DFT results

| crystal | symmetry | system | theory | remark | result | experiment |
|---|---|---|---|---|---|---|
| Fr₆Te₂SeS | P3 | - | LDA+SOC | doubtful: it includes the strain energy of another functional's geometry | formation energy -0.95 eV per atom | - |
| Ca₂SrBaP₂O | I4mm | - | MACE-MPA-0 (machine-learned potential) | - | formation energy -1.71 eV per atom | - |
| Sc2TeSe | P-6m2 | +1.5% uniaxial strain along [0001] | DFT (LDA) | - | theoretical band gap 0.00 eV | - |
| AlCu₂Pt | F4̄3m | - | DFT (r2SCAN) | - | density of states within about 0.2 eV of the Fermi level 0.303 states/eV per atom; mean Fermi velocity 10.63 10⁵ m/s; Drude plasma energy (mean over directions) 8.364 eV; resistivity times mean free path, ρλ (mean over directions) 7.573 10⁻¹⁶ Ω m² | - |
| RhPtB₂ | I4̄m2 | at a pressure of 4.5 GPa | DFT-PBEsol | - | lowest optical phonon at the zone centre (negative if imaginary) 118.0 cm⁻¹ | - |
| Ni₂LaAs₂ | I4/mmm | ε_biax = +1.5% in the (001) plane | r2SCAN-L | - | density of states within about 0.2 eV of the Fermi level 0.465 states/eV per atom | - |
| InPS₂Se₂ | C2 | - | vdW-DF-C09 | - | theoretical band gap 1.90 eV | - |
| Zn₃Cd₂S₂Se₃ | R3m | - | SOGGA | - | volume 23.1 Å³ per atom | - |
| Cu₄RuTi₃ | P4/mmm | - | r2SCAN+D3(BJ)-ATM | - | volume 13.3 Å³ per atom | - |
| Be₄K₄AsP₃ | Imm2 | - | DFT (r2SCAN) | - | volume 21.2 Å³ per atom | - |
| Ga₂ZnAuSr | I4̄m2 | - | r2SCAN+SOC | - | volume 20.7 Å³ per atom | - |
| L12 Pt₃Fe | Pm3̄m | under uniaxial strain of +3% in the [110] direction, other dimensions fixed | DFT (r2SCAN) | not the ground state | density of states within about 0.2 eV of the Fermi level 0.723 states/eV per atom; mean Fermi velocity 4.183 10⁵ m/s; spin polarisation near the Fermi level -23.72 %; largest spin moment on one atom 3.606 μB; energy relative to the unstrained cell 14.13 meV/atom; uniaxial stress, positive in tension 9.719 GPa | unstrained Pt3Fe (Cu3Au type, Pm-3m): ordered moment = 3.3 μB (for Fe, 0 K, saturation moment) |
| SrO | P4₂/mnm | lattice parameters set to BaO values | DFT (r2SCAN) | - | lowest optical phonon at the zone centre (negative if imaginary) 65.34 cm⁻¹ | - |
| NiSe₂ | P3̄m1 | ε_biax = +2.4% in the (0001) plane | rVV10 | - | density of states within about 0.2 eV of the Fermi level 0.509 states/eV per atom; mean Fermi velocity 4.705 10⁵ m/s; energy relative to the unstrained cell 10.43 meV/atom; mean in-plane stress, positive in tension 3.551 GPa | - |
| Ti₃ZrHf₂N₆ | C2/m | - | HSEsol+SOC | - | volume 10.3 Å³ per atom | - |
| Ti₂SnS₂Se₄ | C2 | - | rVV10 | without LO-TO splitting | highest zone-center phonon 325 cm⁻¹ | - |
| FeO | P4₂/mmc | lattice parameters set to CuO values | DFT (r2SCAN) | doubtful | lowest optical phonon at the zone centre (negative if imaginary) 131.9 cm⁻¹ | - |
| CuCoW | Imm2 | lattice parameters set to WCoPt values | DFT (r2SCAN) | - | density of states within about 0.2 eV of the Fermi level 0.708 states/eV per atom; mean Fermi velocity 3.283 10⁵ m/s | - |
| Ge₂Nb₄GaSiSb₄ | I4̄2m | - | DFT (r2SCAN) | - | density 8.073 g/cm³; mean distance to the nearest neighbour 2.731 Å; lattice constant a 5.229 Å; lattice constant c 16.57 Å; mean distance from Si to its 8 nearest neighbours 2.667 Å; mean distance from Ga to its 8 nearest neighbours 2.694 Å | - |
| GaYH₆ | R3̄m | - | rVV10 | - | density of states within about 0.2 eV of the Fermi level 0.082 states/eV per atom | - |
| Sn₄SrSe₅ | Immm | - | PET-MAD-S 1.6 (machine-learned potential) | - | lowest optical phonon at the zone centre (negative if imaginary) -70.52 cm⁻¹ | - |
| Ga₂In₃As₅ | R3m | ε_biax = +3% in the (0001) plane | DFT-PBEsol | - | volume 27.1 Å³ per atom | - |
| MgZrRhIn | F-43m | - | hybrid DFT (HSE06) | - | density of states within about 0.2 eV of the Fermi level 0.432 states/eV per atom; mean Fermi velocity 4.508 10⁵ m/s | - |
| Zn₃CdSSe₃ | Cm | - | DFT-PBEsol | - | hole mass (harmonic mean over directions) 0.242 m_e; shear modulus (Hill average) 25.38 GPa; Young's modulus (Hill average) 67.24 GPa; Poisson's ratio (Hill average) 0.325; longitudinal speed of sound in a polycrystal 4.316 km/s | - |
| Ag2CO3 | P21/m | at 2.5 GPa | DFT (r2SCAN) | - | lattice constant a 3.090 Å; lattice constant b 9.574 Å; lattice constant c 4.847 Å; density 6.389 g/cm³; mean distance to the nearest neighbour 1.598 Å; shortest distance from C to its first shell of neighbours 1.280 Å | Ag2CO3 (P21/m): a = 4.852, b = 9.553, c = 3.255 Å (diffraction structure refinement, on the paper's own axes); Ag2CO3 (monoclinic, P21/m) at ambient pressure: density = 6.077 g/cm³ (293 K) |
| Ga₄InP₅ | I4̄m2 | - | DFT-PBEsol | - | static dielectric constant 13.1 | - |
| TeAsCl | P6₃mc | - | MACE-MPA-0+D3(BJ) (machine-learned potential) | - | volume 28.0 Å³ per atom | - |
| Sn₂InNi₃ | P6/mmm | ε_biax = -1.5% in the (0001) plane | PET-OMat-S (machine-learned potential) | - | lowest optical phonon at the zone centre (negative if imaginary) 83.22 cm⁻¹ | - |
| AlNaCs₂F₆ | Fm3̄m | - | DFT (LDA) | - | volume 14.8 Å³ per atom | AlNaCs2F6 (R-3m): volume = 16.46 Å³/atom (diffraction) |
| Hf2N2S | Immm | - | DFT-PBEsol | - | elastic Debye temperature 375.0 K | - |
| NbTi₅N₆ | P3̄m1 | - | AM05 | - | theoretical band gap 0.00 eV | - |
| CsHSe | R3m | - | hybrid DFT (HSE06) | - | theoretical band gap 3.76 eV | - |